BaVS3 (P63/mmc): theory against experiment

Density
- calculated, PBEsol: 4.515 g/cm³
- lab: 4.28 g/cm³ (hexagonal, X-ray diffraction)

Lattice constant c
- calculated, PBEsol: 5.572 Å
- lab: 5.61 Å (hexagonal, 298 K)
- lab: 5.615 Å (hexagonal, 300 K, synchrotron powder XRD)

Lattice constant a
- calculated, PBEsol: 6.585 Å
- lab: 6.713 Å (hexagonal, 300 K, synchrotron powder XRD)
- lab: 6.728 Å (diffraction)

Volume
- calculated, LDA: 20.11 Å³/atom
- calculated, SevenNet-l3i5 (machine-learned potential): 22.42 Å³/atom
- calculated, PBEsol: 20.92 Å³/atom
- calculated, PET-OMat-S (machine-learned potential): 22.43 Å³/atom
- lab: 21.97 Å³/atom (diffraction)
- lab: 22.06 Å³/atom (diffraction)